Calculated properties

compound; space group; case; method; remark; result; experiment
MgP2; P41212; -; HSE06 hybrid DFT; -; computed E_gap 2.15 eV; -
Mn2V2Ti; I4/mmm; -; r2SCAN meta-GGA; -; net magnetization 0.00 Bohr magnetons per atom; -
Al5Cr2V5O18; P-1; (001) surface; r2SCAN meta-GGA; -; surface energy σ 1.56 J/m²; -
K2MgH4; Pnma; -; HSEsol; -; net magnetization 0.00 Bohr magnetons per atom; -
Bi2B3Br3; I4/mcm; (103) surface; r2SCAN+rVV10; perhaps lowered by a distortion; surface energy σ 0.19 J/m²; -
Os2La5Si2Sb2O3Br; Amm2; -; r2SCAN+rVV10; -; formation enthalpy -2.09 eV/atom; -
MgLi2Cl4; Fd-3m; -; r2SCAN meta-GGA; -; formation enthalpy -2.08 eV/atom; -
Ni6Al2O9; R-3; -; HSE06 hybrid DFT; -; formation enthalpy -1.93 eV/atom; -
Sc2Si2O7; P43212; -; r2SCAN meta-GGA; -; "G 92 GPa; Young's modulus 236 GPa"; Sc2Si2O7 (beta (type C), C2/m): Young's modulus = 229 GPa (ceramic, 300 K, nanoindentation)
Ga3Ir4Ni; I4/mmm; neutral Ni vacancy, at the Ni-rich extreme; r2SCAN meta-GGA; -; formation energy E_f 0.26 eV; -
Hf8AgC4S8; P-3m1; -; r2SCAN meta-GGA; -; "ρ_calc 7.87 g cm⁻³; energy relative to competing phases 95 meV per atom; E_coh 6.52 eV/atom; DOS at the Fermi level 0.16 per eV per atom"; -
Zn2Cu3Pd; C2/m; -; r2SCAN meta-GGA; -; "ρ_calc 9.33 g cm⁻³; energy relative to competing phases 45 meV per atom; E_coh 3.33 eV/atom; DOS at the Fermi level 0.30 per eV per atom"; -
NiAs-type MgSe; -; -; r2SCAN meta-GGA; -; high-frequency dielectric constant ε∞ (r2SCAN) 5.86; MgSe (rock-salt, Fm-3m): electronic permittivity = 5.95
InCuSrS3; Cmcm; -; r2SCAN+rVV10; -; "ρ_calc 4.89 g cm⁻³; energy relative to competing phases 59 meV per atom; E_coh 4.18 eV/atom"; -
GaCd7Mg23AgO32; Cm; -; r2SCANh; -; V/N 12.7 A^3/atom; -
Ir2NiCoMg2; Ama2; -; r2SCAN meta-GGA; -; bulk modulus B0 164 GPa; -
TeO2; P21/c; -; r2SCAN+rVV10; -; "weighted surface energy of the Wulff shape 0.43 J/m²; percentage of total facet area from the dominant form in the equilibrium morphology 36 %; equilibrium morphology flatness 1.06; elongation of the crystal's equilibrium form 1.25; sphericity of the Wulff shape 0.90; energy of formation of a 5 nm nanocrystal -1.039 eV/atom"; -
BeAg11Mg4; Amm2; -; r2SCAN meta-GGA; -; V/N 17.0 A^3/atom; -
In3AgTe2Se3; P1; -; G0W0 from r2SCAN (with r2SCAN's spin-orbit coupling added); -; "smallest direct bandgap in single-shot GW (G₀W₀) with spin–orbit effects 1.20 eV; lowest direct bandgap relative to the fundamental bandgap (one-shot GW with spin-orbit interaction) 0.00 eV"; -
Sn8BePd39Sc7Si; Imm2; -; r2SCAN meta-GGA; -; V/N 16.9 A^3/atom; -
IrTi3O (121) surface; Pnma; -; r2SCAN meta-GGA; -; vacuum work function 2.85 eV; -
MgGe28MoTe6Se24; P1; -; r2SCAN meta-GGA; -; formation enthalpy -0.15 eV/atom; -
ordered In0.5Al0.5Sb; P-4m2; -; r2SCAN+rVV10; -; "ρ_calc 5.04 g cm⁻³; energy relative to competing phases 8 meV per atom; E_coh 3.21 eV/atom"; -
AlBe3CuO5 (11-20) surface; R3m; -; r2SCAN meta-GGA; -; E_vac − E_VBM 4.83 eV; -